Simulation summary

formula, space group, system, theory, volume [Å³/atom], experimental value
TaNbInC, "P-6m2, no. 187", -, MS0, 15.5, -
SrMgAl4, "P6/mmm, no. 191", -1% uniaxial strain parallel to [11-20], HSE06, 22.2, -
ScSb (scandium monoantimonide), "P6_3/mmc, no. 194", -, PBEsol, 25.0, ScSb (Fm-3m): volume = 25.05 Å³/atom (diffraction)
ScNi4Au, "F-43m, no. 216", -, HSE06, 12.9, -
ZnAsS3, "C2/m, no. 12", -, r2SCAN+D3(BJ), 20.7, -
HfTiS6, Pm, -, rVV10, 20.1, -
thortveitite (Sc2Si2O7), C2/m, -, LDA, 11.2, volume = 11.47 Å³/atom (diffraction)
WRu3Si2, "P4/mmm, no. 123", -, PET-OMat-S (machine-learned potential), 13.4, -